Computed values

With r²SCAN, we obtain for F2Pd (space group Cmmm, No. 65) a density of 4.98 g/cm³ and a cohesive energy of 3.27 eV/atom. Measurements on F2Pd (phase not stated) find a cohesive energy of 3.46 eV per atom (heats of formation). Measurements on F2Pd (tetragonal, P42/mnm) find a density of 5.76 g/cm³ (298 K). With r2SCAN+rVV10, we obtain for B3H4Na3O8 (space group Cc, No. 9) a density of 2.34 g/cm³, an energy above competing phases of 0 meV/atom and a cohesive energy of 5.05 eV/atom. Calculations on Cu2Fe4K4O9 (space group C2, No. 5) with r²SCAN yield a largest atomic moment of 3.50 μB, a magnetisation of 0.00 T and a lead of parallel spins over the best other order of -415.4 meV per magnetic atom. Calculations on Br6CrTi (space group P-31c, No. 163) with r2SCAN+rVV10 yield a volume of 27.6 Å³ per atom. With GGA-PBE, we obtain for Li2P2Zr (space group P-3m1, No. 164) a volume of 17.0 Å³ per atom. With r2SCAN+rVV10, we obtain for beta-BaF6Zr a magnetic moment of 0.00 μB per atom. With r²SCAN, we obtain for Cr2Ti (space group P6/mmm, No. 191) a formation energy of 0.30 eV per atom. With GGA-PBE, we obtain for H4K2Mg (space group I4/mmm, No. 139) a volume of 15.9 Å³ per atom. In the lab, it shows a volume of 15.82 Å³/atom (diffraction).